First-principles data

LaCrCl2F4 (I4/mmm), +2% biaxial strain in the (001) plane by DFT (PBEsol) -> max. atomic spin moment m<sub>s</sub> 2.792 μB, magnetocrystalline anisotropy energy (MAE, easy axis positive) 0.005 meV atom⁻¹, magneto-crystalline anisotropy energy (MAE) per volume (positive values favour an easy axis) 0.036 MJ/m³, orbital magnetic moment μ<sub>L</sub> of the most magnetic species -0.046 μB, energy difference ΔE with respect to the unstrained lattice 9.428 meV atom⁻¹, avg. in-plane stress (+ = tension) 3.517 GPa
lead silver tin sulfide PbAg<sub>2</sub>SnS<sub>4</sub> (Imma) by PET-MAD-S 1.6 (machine-learned potential) -> θ<sub>D</sub> from the mean sound velocity 175.3 K
CsIO3 (R3m), -0.8% biaxial strain in the (0001) plane by BLYP -> V/N 23.0 Å³/atom [measured: unstrained CsIO3 (R3m): volume = 20.37 Å³/atom (296 K, diffraction)]
intermetallic Nb<sub>2</sub>NiPt (P2/m) by DFT (PBEsol) -> theoretical band-gap energy 0.00 eV
intermetallic FeGa (Pm-3m), on the lattice of AgGa by r2SCAN meta-GGA -> DOS near E<sub>F</sub> (about ±0.2 eV) 1.036 states/eV per atom, mean Fermi velocity ⟨v<sub>F</sub>⟩ 4.115 10⁵ m/s, spin polarization near E<sub>F</sub> -63.94 %, max. atomic spin moment m<sub>s</sub> 3.159 μB
platinum (R-3m) by EAM (force field) -> θ<sub>D</sub> from the mean sound velocity 169.4 K [measured: Pt (Fm-3m): Debye temperature = 230 K (moderate-temperature value)]
SrAu4Sb4 (I4/m) by r²SCAN+SOC (remark: doubtful: it includes the strain energy of another functional's geometry) -> ΔE<sub>f</sub> -0.31 eV/atom
InSnO3 (P-31m), -2.4% biaxial strain in the (0001) plane, other dimensions held by PBEsol+D3 -> theoretical E<sub>g</sub>^dir 1.480 eV